DFT results

| compound | symmetry | case | measured | theory | result |
|---|---|---|---|---|---|
| SrCaF4 | P4/mmm | - | - | DFT (LDA) | mixing enthalpy with respect to Fm$\bar{3}$m CaF$_{2}$ and Fm$\bar{3}$m SrF$_{2}$ 15.88 meV atom⁻¹ |
| RhCuAl2 | P3m1 | on the lattice of AgCuAl2 | - | DFT-PBEsol | average band velocity magnitude at E$_{F}$ 5.362 10⁵ m/s; direction-averaged ω$_{p}$ 6.258 eV; in-plane Drude plasma frequency 6.195 eV; bare c-axis plasma frequency ω$_{p}$,c 6.383 eV; orientationally averaged ρλ figure of merit 8.677 10⁻¹⁶ Ω m²; ρ$_{0λ}$ within the basal plane 8.408 10⁻¹⁶ Ω m² |
| trigonal AlBPSb | P3m1 | 12 GPa | - | PBE0 | calculated lowest direct bandgap 3.077 eV |
| hexagonal WN | P6$_{3}$/mmc | - | WN (P-6m2): volume = 10.23 Å³/atom (diffraction) | DFT-PBEsol | atomic volume 10.1 Å³ per atom |